DFT results

Crystal, Symmetry, Case, Method, Remark, Result, experiment
Au2Al(001) surface, I4_1/amd, 22.8 Å thick layer, r2SCAN meta-GGA, -, work function φ 4.60 eV, -
PtNiSi2, P21/m, -, r2SCAN meta-GGA, -, unit-cell edge length a 5.307 angstrom; unit-cell parameter b 3.488 angstrom; unit-cell parameter c 5.846 angstrom; D_calc 9.512 g/cc; avg. NN distance rNN 2.329 angstrom; lattice angle β of the conventional cell 90.32 °, -
MgNbRuAl, F-43m, "neutral Al_Nb center, 32-atom supercell", HSE06 hybrid DFT, "doubtful: the moment doesn't fit the electron count, so bands are partly filled on this k-mesh", theoretical largest gap near EF 0.550 eV; theoretical HOMO-LUMO gap 0.000 eV; net magnetic moment of the simulation cell (spin only) 1.5 μ_B; largest on-site spin moment 0.157 μ_B, -
TaNbCN(11-20) surface, P3m1, 7.4 Å thick layer, GGA-PBEsol, -, density of states N(E) averaged over approximately EF ± 0.2 eV 0.663 states/eV per atom, -
CoPt, -, "film, in (001) orientation,, with a thickness of about 7 Å", optPBE-vdW, -, magnetic moment 1.05 Bohr magnetons per atom, -
CoCr2Se4, C2/m, "(110) surface, 3.4 Å film", HSE06 hybrid DFT, -, magnetic moment 1.00 Bohr magnetons per atom, -
MgCdZn2Te4(11-20) surface, P3m1, 11.0 Å thick layer, HSE06 hybrid DFT, -, avg. NN distance rNN 2.682 angstrom; film thickness t from the outermost nuclear positions 9.710 angstrom; shortest interatomic distance d_min 2.575 angstrom, -
YCu6Ge2, P4/mmm, "neutral V_Cu center (6-fold site), 36-atom supercell", r2SCAN meta-GGA, -, density of states N(E) averaged over approximately EF ± 0.4 eV 0.317 states/eV per atom, -
sillimanite (Al2SiO5), -, "As_O center (next to 1 Si), on 1 of 20 sublattice sites", RS-DDH, doubtful, theoretical largest gap near EF 3.168 eV, "undoped Al2SiO5 (Pnma): band gap = 9.1 eV (single crystal, XPS valence edge plus core-level electron energy loss onset)"
Sc3Pd7(100) surface, C2/m, 21.1 Å thick layer, HSE06 hybrid DFT, -, theoretical bandgap 0.00 eV, -
Hf3ZrC2N2, P4mm, "neutral V_Hf center (site 1 of 3), 32-atom supercell, elemental reference states", SCAN, doubtful: it includes the strain energy of another functional's geometry, formation energy E_f 7.00 eV, -
PtIn2, Fm-3m, "Au substituting for In, 1 in 16", r2SCAN meta-GGA, -, density of states N(E) averaged over approximately EF ± 0.4 eV 0.373 states/eV per atom, -
Pd8CuSi2, Immm, "(001) surface, 5.7 Å film", r2SCAN meta-GGA, -, avg. NN distance rNN 2.500 angstrom; film thickness t from the outermost nuclear positions 3.810 angstrom; shortest interatomic distance d_min 2.393 angstrom, -
Ti2Nb4Co7, R3m, "Ta_Ti center (15-fold site), on 1 of 8 sublattice sites", GGA-PBEsol, -, density of states N(E) averaged over approximately EF ± 0.4 eV 1.247 states/eV per atom; spin polarization around the Fermi energy -5.03 %; largest on-site spin moment 0.726 μ_B, -
MgNi2In, P4/mmm, "Li_Mg center, on 1 of 8 sublattice sites", BEEF-vdW, -, density of states N(E) averaged over approximately EF ± 0.4 eV 0.564 states/eV per atom, -
Sn2SiGeO6, C2/m, -, r2SCAN+D3(BJ), doubtful: the cell and its end members may not have kept one structure, mixing enthalpy with respect to Cmcm SnGeO3 and Cmcm SnSiO3 10.28 meV/atom, -
MgSnGe2O6, C2/c, -, HSE06 hybrid DFT, -, theoretical Eg (direct) 3.333 eV, -
MgAl2Se4, P-42m, "neutral Al_Mg center, 28-atom supercell", HSE06 hybrid DFT, doubtful, net magnetic moment of the simulation cell (spin only) 0.500 μ_B; largest on-site spin moment 0.010 μ_B, -
Cs3Cl2Br, P-3m1, "(11-20) surface, 12.4 Å film", DFT-LDA, -, ionization energy 5.48 eV, -
Ir2In3(0001) surface, P-3m1, 5.5 Å thick layer, HSE06 hybrid DFT, doubtful, work function φ 4.56 eV, -
Rb2ZrCl6, I4/m, -, GGA-PBEsol, -, E_form -2.04 eV/atom, -
CdInSbS(11-20) surface, R3m, 4.4 Å thick layer, GGA-PBEsol, -, E_vac − E_CBM 3.44 eV, -
CaLaSi2, -, "film, in (001) orientation,, ~13 Å thick, indexed on the ordered crystal's axes, outermost Si replaced by Ge", r2SCAN meta-GGA, -, density of states N(E) averaged over approximately EF ± 0.2 eV 0.428 states/eV per atom, -
Ba2Ag4Bi3Sb, C222, -, r2SCAN meta-GGA, -, density of states N(E) averaged over approximately EF ± 0.4 eV 0.355 states/eV per atom, -